Task: estimate the HSE06, as a correction to r2SCAN+rVV10 result for a (0001)-oriented surface of KNaBaBi$_3$ReO$_{13}$ in P$\bar{3}$ (atoms: as cut).
Answer: HSE06 ionization potential 9.86 eV and E$_{vac}$ − E$_C$ (HSE06) 7.16 eV

Task: estimate the HSE06, as a correction to r2SCAN+rVV10 result for a (110)-oriented surface of zinc-blende ZnO.
Answer: HSE06 ionization potential 6.98 eV and E$_{vac}$ − E$_C$ (HSE06) 4.55 eV
As measured, ZnO (P63mc) has an ionisation energy of 7.7 eV (hole-blocking layer, quoted as HOMO level) and an electron affinity of 4.17 eV (conduction band minimum relative to vacuum).

Task: estimate the HSE06, as a correction to r2SCAN+rVV10 result for a (010)-oriented surface of HgF$_2$·H$_2$O in P$\bar{1}$.
Answer: HSE06 ionization potential 8.97 eV and EA (HSE06, most stable surface) 5.35 eV

Q: What does HSE06, as a correction to r2SCAN+rVV10 give for a (001)-oriented surface of titania (TiO$_2$) in Pmmn?
A: The HSE06 ionization potential is 9.46 eV and the EA (HSE06, most stable surface) is 4.80 eV.
In the lab, TiO2 (P42/mnm) shows an ionisation energy of 7.36 eV (single crystal, (001) face, photoelectron spectroscopy). In the lab, TiO2 (phase not stated) shows an electron affinity of 4.2 eV (approximate, solar cell photoanode).

Task: estimate the HSE06, as a correction to r2SCAN+rVV10 result for a (001)-oriented surface of W$_3$Mo$_6$Se$_4$S$_{38}$ in C2 (against: water).
Answer: HSE06 ionization potential 6.09 eV and E$_{vac}$ − E$_C$ (HSE06) 3.78 eV

Q: What does HSE06, as a correction to r2SCAN+rVV10 give for a (0001)-oriented surface of SiH in P$\bar{3}$m1?
A: The HSE06 ionization potential is 5.57 eV and the E$_{vac}$ − E$_C$ (HSE06) is 2.84 eV.

Q: What does HSE06, as a correction to r2SCAN+rVV10 give for a (100)-oriented surface of SiAsSe in Pnna (against: water)?
A: The HSE06 ionization potential is 5.92 eV and the E$_{vac}$ − E$_C$ (HSE06) is 3.19 eV.

Q: What does HSE06, as a correction to r2SCAN+rVV10 give for a (01$\bar{1}$)-oriented surface of Cs$_4$NbAsS$_3$ in P1?
A: The HSE06 ionization potential is 3.15 eV and the EA (HSE06, most stable surface) is 0.64 eV.